First-principles data

crystal, space group, system, method, remark, result, experiment
Zr10AlGaPb6, P-31m, at the lattice parameters of Zr10AlGaSn6, r2SCAN meta-GGA, -, density of states within about 0.4 eV of the Fermi energy 0.556 states/eV per atom, -
Y2BiSbO7, Imma, -, DFT (PBE), -, V/N 14 A^3/atom, -
CdI2-type MgBr2, -, -0.5% biaxial strain parallel to (0001), PBE+D3(BJ), -, strain along the (0001) plane normal 0.293 %, -
BeBrCl, Ima2, -, PBE+D3(BJ), -, V/N 24 A^3/atom, -
HfNiGe, F-43m, +1% biaxial strain parallel to (001), DFT (PBEsol), without LO-TO splitting, maximum zone-center phonon frequency (no LO-TO splitting) 244 cm⁻¹, -
skutterudite BaFe4Sb12, -, -, DFT (PBE), -, largest local magnetic moment (spin contribution) 0.580 μ_B, -
LiBr, P63/mmc, -, HSE06@PBE, -, calculated Eg 6.0 eV, LiBr (Fm-3m): band gap 7.6 eV
Mo2S3Se, Pm, -, vdW-DF2, -, calculated smallest valence-to-conduction band gap at the same k-point 1.168 eV, -
Al3As2Sb, P3m1, "+1.5% [0001] uniaxial strain, lateral dimensions fixed", GW (G₀W₀@PBE), -, calculated smallest valence-to-conduction band gap at the same k-point 1.185 eV, -
L10 CoPd, -, magnetic moments reversed on every other (001) plane, DFT (PBEsol), -, density of states within about 0.4 eV of the Fermi energy 1.531 states/eV per atom; largest local magnetic moment (spin contribution) 1.963 μ_B, "CoPd (phase not stated): ordered moment 1.97 μB (for Co, neutron diffraction)"
Cd3CuSn2O8, Pm, -, DFT (PBE), -, largest local magnetic moment (spin contribution) 0.673 μ_B, -
Ga3AlP4, Cm, +1.5% biaxial strain parallel to (001), DFT (PBE), -, harmonic mean of the directional hole effective masses 0.263 mₑ; energy relative to the unstrained structure 4.368 meV atom⁻¹; avg. in-plane stress (+ = tension) 2.196 GPa, -
HfTiN, Cmmm, -1% [100] uniaxial strain, PET-OMat-S (machine-learned potential), -, V/N 14 A^3/atom, -
Y3Pd4, R-3, -, DFT (PBE), -, density of states within about 0.4 eV of the Fermi energy 0.523 states/eV per atom, -
hcp Co, P63/mmc, -, WC, -, magnetic moment 1.5 μ_B/atom, saturation moment per atom 1.7 μB (hcp)
Al2PAs, R3m, -, RPBE, -, harmonic mean of the directional hole effective masses 0.284 mₑ, -
CuSiP2, I-42d, +2.4% biaxial strain parallel to (001), DFT (PBE), -, density of states within about 0.2 eV of the Fermi energy 0.583 states/eV per atom; energy relative to the unstrained structure 6.532 meV atom⁻¹; avg. in-plane stress (+ = tension) 2.398 GPa, -
KNaSbNbO6, F-43m, -, mBJ, -, calculated smallest valence-to-conduction band gap at the same k-point 3.109 eV, -
In2SeS, Pmn21, -, HSE06@PBE, -, calculated Eg 1.9 eV, -
HfMoSi2C4, P3m1, -1% biaxial strain in the (0001) plane, DFT (PBE), -, V/N 12 A^3/atom, -
hexagonal GaN, -, +1.5% biaxial strain parallel to (0001), DFT (PBEsol), -, energy relative to the unstrained structure 5.716 meV atom⁻¹, -
BaSrHfZrO6, P2/m, P = 2 GPa, RPBE, doubtful: the result may have an error that comes from the set-up or the analysis, electron effective mass m* 0.51 mₑ, -
SnSi5C6, P3m1, -, PET-OMat-S (machine-learned potential), -, modulus of rigidity (Hill average) 157.5 GPa; polycrystalline Young's modulus (Hill) 367.4 GPa; C11 399.4 GPa; C12 86.05 GPa; C13 50.25 GPa; C33 481.1 GPa, -
MgCd3Se4, Amm2, -1.5% [100] uniaxial strain, r2SCAN meta-GGA, -, calculated Eg 1.4 eV, -